DFT results

When ordered AlAs0.5Sb0.5(11-20) [P3m1] (thickness t = 4.2 Å) is calculated with DFT-PBEsol, the calculated band gap Eg is 1.70 eV. When a (111) surface slab of In3Y (thickness ≈ 11 Å, Tl substituted for the outermost In) is calculated with DFT-PBEsol, the calculated band gap Eg is 0.00 eV. When a freestanding sheet of Ga4In2SeS5 [Cm] (1L nanosheet) is calculated with r2SCAN+D3(BJ), the calculated band gap Eg is 2.33 eV. When Al2MgO4 spinel [Fd-3m] is calculated with HSE06@PBE, the calculated band gap Eg is 6.84 eV. We ran PBE0@PBE on ordered Al0.75Ga0.25N [P6_3mc] and found that its calculated band gap Eg is 5.55 eV. As measured, Al0.75Ga0.25N (alloy, P63mc) has a band gap of 5.2 eV (film, doped, 295 K, photoluminescence). We ran B3LYP on ordered SrZr0.5Ti0.5O3(100) [I4/m] (thickness t = 11.2 Å) and found that its calculated band gap Eg is 4.86 eV. When Ag3CuCo4 [P-6m2] is calculated with DFT (LDA), the calculated band gap Eg is 0.00 eV. We ran RPBE on Sn2Si4C5Ge [Cm] and found that its calculated band gap Eg is 0.00 eV. We ran DFT-HSE06 on B20 FeSi (remark: doubtful: the step to a band edge, which was taken from another method's bands, may not hold here) and found that its calculated band gap Eg is 1.42 eV. As measured, it has a band gap of 0.05 eV (B20 (ε)). When a (111) surface slab of Pd (thickness ≈ 13 Å, Ru substituted for the outermost Pd) is calculated with DFT-PBE, the calculated band gap Eg is 0.00 eV. When beta-Ga2O3(100) (thickness t = 11.9 Å) is calculated with RPBE, the calculated band gap Eg is 2.24 eV. Measurements on bulk Ga2O3 (β, C2/m) find an optical gap of 4.7 eV (single crystal, (100) face, UV transmission). We ran DFT-PBEsol on ordered SnS1.5Se0.5(110) [Imm2] (thickness t = 10.5 Å) and found that its calculated band gap Eg is 0.65 eV. When AlGaO3 [R-3] is calculated with HSE06@PBE, the calculated band gap Eg is 5.48 eV. Experiment gives AlGaO3 (alloy, R-3c) a band gap of 6.45 eV (film, XPS energy-loss onset). We ran HSE06@PBE on a freestanding sheet of ε-GaTe (1L nanosheet) and found that its calculated band gap Eg is 2.15 eV. As measured, GaTe (C2/m) has a band gap of 1.67 eV (nanostructure, 4 layers, room-temperature photoluminescence peak). When corundum-type In2O3 [R-3c] is calculated with PBE0@PBE, the calculated band gap Eg is 3.12 eV. Measurements on it find an optical gap of 3.7 eV (corundum (α)). We ran optB88-vdW on Ga2InAs3(11-20) [P3m1] (thickness t = 6.2 Å) and found that its calculated band gap Eg is 0.38 eV. We ran DFT-PBEsol on Ag4SO [P-43m] and found that its calculated band gap Eg is 0.65 eV. We ran DFT-HSE06 on a sheet of BN [P-6m2] (1 layer) and found that its calculated band gap Eg is 5.63 eV. Measurements on BN (P-6m2) find an optical gap of 5.83 eV (film, 1 layer, UV-vis absorption). We ran DFT-HSE06 on BiSbTe3 [C2/m] and found that its calculated band gap Eg is 0.28 eV. When alpha-PbO2-type GeO2(100) (thickness t = 8.6 Å) is calculated with HSE06@PBE, the calculated band gap Eg is 3.59 eV. Measurements on bulk GeO2 (amorphous) find an optical gap of 5.6 eV (absorption edge, fused glass). When Sr2F3Cl(11-20) [R3m] (thickness t = 4.2 Å) is calculated with PBE0@PBE, the calculated band gap Eg is 7.25 eV. We ran HSE06@PBE on a freestanding sheet of PtSTe and found that its calculated band gap Eg is 1.43 eV. We ran HSE06@PBE on CdAs2O6(11-20) [P-31m] (thickness t = 9.8 Å) and found that its calculated band gap Eg is 3.14 eV. When a freestanding sheet of WNbS4 [Pmma] (1L nanosheet) is calculated with DFT-PBEsol, the calculated band gap Eg is 0.00 eV. We ran HSE06@PBE on PdK2Cl6 [Fm-3m] and found that its calculated band gap Eg is 2.35 eV. When wurtzite AlN(10-10) (thickness t = 5.4 Å) is calculated with HSE06@PBE, the calculated band gap Eg is 3.76 eV. Experimentally, bulk AlN (wurtzite, P63mc) has a band gap of 6.28 eV (300 K). We ran HSE06@PBE on In2GaP2As [Imm2] and found that its calculated band gap Eg is 1.20 eV. We ran rev-vdW-DF2 on WMoS2Se2 [Pm] and found that its calculated band gap Eg is 0.85 eV. When WMoS2Se2 (alloy, P63/mmc) is measured, the optical gap is 1.74 eV (nanostructure, UV-Vis absorbance). When ordered Sn0.5Si0.5O2 [C222_1] is calculated with mBJ, the calculated band gap Eg is 5.13 eV. When ordered In0.625Al0.375As0.25Sb0.75 [Pm] is calculated with DFT-r2SCAN, the calculated band gap Eg is 0.41 eV. When W2RbO6 [Fd-3m] is calculated with DFT-PBE, the calculated band gap Eg is 0.00 eV. We ran DFT-PBE on ordered Hf0.5Zr0.5Si0.5Ge0.5O4 [I-4m2] and found that its calculated band gap Eg is 4.71 eV.